Calculated properties

| compound | symmetry | system | lab value | theory | volume per atom [Å^3/atom] |
|---|---|---|---|---|---|
| HfNbCoSi₂ (hafnium niobium cobalt silicide) | C2/m | - | - | r2SCAN | 15 |
| Ca₂TaZrO₆ (calcium tantalum zirconium oxide) | R3 | - | - | MACE-MPA-0 (machine-learned potential) | 13 |
| Ba₃In₂O₆ (barium indium oxide) | I4/mmm | -2.4% equibiaxial strain in (001) | unstrained Ba3In2O6 (I4/mmm): volume = 17.33 Å³/atom (diffraction) | SCAN | 17 |
| Hg2MnPN4 | Fmm2 | - | - | HISS | 13 |
| SnF₄ (tin(IV) fluoride) | C2/c | under an applied pressure of 4 GPa | SnF4 (I4/mmm) at ambient pressure: volume = 13.01 Å³/atom (diffraction) | HSE06+D3 | 11 |
| K₂Cd₂STeSe | Cm | -0.75% equibiaxial strain in (001) | - | HSE06 | 32 |
| Ag₂HgGeSe₄ | Pmn2₁ | - | - | MACE-MPA-0 (machine-learned potential) | 28 |
| intermetallic LaAgAuGa₂ | P4/nmm | - | - | rVV10 | 22 |
| Ir3PdNi4 | Pmm2 | - | - | PET-OMat-S (machine-learned potential) | 13 |
| MgTaCu4 | F-43m | -0.75% biaxial strain in the (001) plane | - | PET-MAD-S 1.6 (machine-learned potential) | 13 |
| Sn₃Pt₂Te₁₀ (tin platinum telluride) | P3̄m1 | - | - | r2SCAN+D3(BJ) | 29 |
| Heusler MnCo₂Ge | - | +3% equibiaxial strain in (001) | - | MS-PBEl | 12 |
| SiMnSe₄ | C2/m | - | - | rVV10 | 22 |
| GaNbO4 | Pnc2 | - | GaNbO4 (C2): volume = 12.59 Å³/atom (diffraction) | AM05 | 11 |
| Ge₃C₂ | I4̄m2 | under an applied pressure of 6 GPa | - | rev-vdW-DF2 | 14 |
| VBr3 | C2/m | spins ferromagnetic | - | HSE06+D3(BJ) | 26 |